When InBi (P4/nmm) is calculated with PBEsol + SOC, the resistivity ρa at T = 300 K is 65 μΩ cm and the ρc(300 K) is 130 μΩ cm. Experimentally, InBi (P4/nmm) has a resistivity of 100 μΩ cm.
We ran r2SCAN meta-GGA on hexagonal ZrP (No. 194) and found that its resistivity ρa at T = 300 K is 26 μΩ cm and its ρc(300 K) is 44 μΩ cm.
When Ta4C3 (R3m) is calculated with r2SCAN meta-GGA, the resistivity ρa at T = 300 K is 58 μΩ cm and the ρc(300 K) is 84 μΩ cm. When TaC0.75 (alloy, γ, Fm-3m) is measured, the resistivity is 110.8 μΩ cm.
We ran DFT (PBEsol) on MnIrZn2 (No. 139) and found that its resistivity ρa at T = 300 K is 12 μΩ cm and its ρc(300 K) is 6.9 μΩ cm.
When L10 PtZn (P4/mmm) is calculated with PBEsol + SOC, the resistivity ρa at T = 300 K is 4.1 μΩ cm and the ρc(300 K) is 2.8 μΩ cm.
We ran PBEsol + SOC on CuGeAsTe (R3m) and found that its resistivity ρa at T = 300 K is 48 μΩ cm and its ρc(300 K) is 65 μΩ cm.
We ran r2SCAN meta-GGA on SmRhGe (No. 62) and found that its resistivity ρa at T = 300 K is 92 μΩ cm, its electrical resistivity along the b axis at 300 K is 57 μΩ cm and its ρc(300 K) is 82 μΩ cm.
When Y3Pd2AgIn3 (No. 189) is calculated with r2SCAN meta-GGA, the resistivity ρa at T = 300 K is 54 μΩ cm and the ρc(300 K) is 21 μΩ cm.
When IrIn2 (No. 70) is calculated with PBEsol + SOC, the resistivity ρa at T = 300 K is 40 μΩ cm, the electrical resistivity along the b axis at 300 K is 61 μΩ cm and the ρc(300 K) is 65 μΩ cm.
When Ti3Ir2Ga3 (P-62m) is calculated with r2SCAN meta-GGA, the resistivity ρa at T = 300 K is 110 μΩ cm and the ρc(300 K) is 59 μΩ cm.
When CaNiGe (No. 129) is calculated with r2SCAN meta-GGA, the resistivity ρa at T = 300 K is 28 μΩ cm and the ρc(300 K) is 68 μΩ cm.
We ran PBEsol + SOC on NiIrZn2 (P4/mmm) and found that its resistivity ρa at T = 300 K is 5.4 μΩ cm and its ρc(300 K) is 7.8 μΩ cm.
We ran r2SCAN meta-GGA on HfTi3N4 (Cmmm) and found that its resistivity ρa at T = 300 K is 24 μΩ cm, its electrical resistivity along the b axis at 300 K is 22 μΩ cm and its ρc(300 K) is 22 μΩ cm.
We ran r2SCAN meta-GGA on LaSn2 (No. 65) and found that its resistivity ρa at T = 300 K is 29 μΩ cm, its electrical resistivity along the b axis at 300 K is 56 μΩ cm and its ρc(300 K) is 38 μΩ cm.
We ran r2SCAN meta-GGA on BaIrAl2 (Cmcm) and found that its resistivity ρa at T = 300 K is 23 μΩ cm, its electrical resistivity along the b axis at 300 K is 110 μΩ cm and its ρc(300 K) is 21 μΩ cm.
We ran r2SCAN meta-GGA on WGe2 (Pnma) and found that its resistivity ρa at T = 300 K is 45 μΩ cm, its electrical resistivity along the b axis at 300 K is 30 μΩ cm and its ρc(300 K) is 35 μΩ cm.
When Ag3Sn (No. 139) is calculated with PBEsol + SOC, the resistivity ρa at T = 300 K is 8.8 μΩ cm and the ρc(300 K) is 12 μΩ cm. Experiment gives Ag3Sn (Cu3Ti type (oP8), Pmmn) a resistivity of 12.5 μΩ cm.
We ran r2SCAN meta-GGA on MoSi2-type Ti2Pd (I4/mmm) and found that its resistivity ρa at T = 300 K is 14 μΩ cm and its ρc(300 K) is 20 μΩ cm.
We ran r2SCAN meta-GGA on ScSi3 (Cmcm) and found that its resistivity ρa at T = 300 K is 16 μΩ cm, its electrical resistivity along the b axis at 300 K is 39 μΩ cm and its ρc(300 K) is 15 μΩ cm.
When InTi4N3 (P63/mmc) is calculated with r2SCAN meta-GGA, the resistivity ρa at T = 300 K is 72 μΩ cm and the ρc(300 K) is 60 μΩ cm.
When Ba2Bi (No. 139) is calculated with r2SCAN meta-GGA, the resistivity ρa at T = 300 K is 86 μΩ cm and the ρc(300 K) is 1100 μΩ cm.
When Mg2Rh4GaSn (No. 123) is calculated with r2SCAN meta-GGA, the resistivity ρa at T = 300 K is 4.1 μΩ cm and the ρc(300 K) is 4.2 μΩ cm.
We ran r2SCAN meta-GGA on ScTiCu4In2 (P4/mmm) and found that its resistivity ρa at T = 300 K is 15 μΩ cm and its ρc(300 K) is 15 μΩ cm.
We ran DFT (PBEsol) on NdCo2In (Pmma) and found that its resistivity ρa at T = 300 K is 44 μΩ cm, its electrical resistivity along the b axis at 300 K is 42 μΩ cm and its ρc(300 K) is 59 μΩ cm.
When alpha-WSi2 is calculated with PBEsol + SOC, the resistivity ρa at T = 300 K is 13 μΩ cm and the ρc(300 K) is 8.8 μΩ cm. As measured, it has a resistivity of 14.3 μΩ cm (alpha, tetragonal MoSi2-type, single crystal, in the basal plane, 300 K, four-probe resistivity) and a resistivity of 11.2 μΩ cm (alpha, tetragonal MoSi2-type, single crystal, along c, 300 K, four-probe resistivity).
We ran PBEsol + SOC on TiW7 (No. 123) and found that its resistivity ρa at T = 300 K is 5.8 μΩ cm and its ρc(300 K) is 5.5 μΩ cm.
When L10 MnIr (No. 123) is calculated with DFT (PBEsol), the resistivity ρa at T = 300 K is 8.7 μΩ cm and the ρc(300 K) is 11 μΩ cm.
We ran r2SCAN meta-GGA on TbCoSi2 (No. 63) and found that its resistivity ρa at T = 300 K is 22 μΩ cm, its electrical resistivity along the b axis at 300 K is 80 μΩ cm and its ρc(300 K) is 16 μΩ cm.
When ScMo (No. 129) is calculated with r2SCAN meta-GGA, the resistivity ρa at T = 300 K is 15 μΩ cm and the ρc(300 K) is 41 μΩ cm.
When LaMg2Pd (Cmcm) is calculated with r2SCAN meta-GGA, the resistivity ρa at T = 300 K is 27 μΩ cm, the electrical resistivity along the b axis at 300 K is 95 μΩ cm and the ρc(300 K) is 43 μΩ cm.
We ran r2SCAN meta-GGA on CaRhIn (No. 62) and found that its resistivity ρa at T = 300 K is 22 μΩ cm, its electrical resistivity along the b axis at 300 K is 15 μΩ cm and its ρc(300 K) is 19 μΩ cm.
When CaGaSn (No. 194) is calculated with r2SCAN meta-GGA, the resistivity ρa at T = 300 K is 52 μΩ cm and the ρc(300 K) is 35 μΩ cm.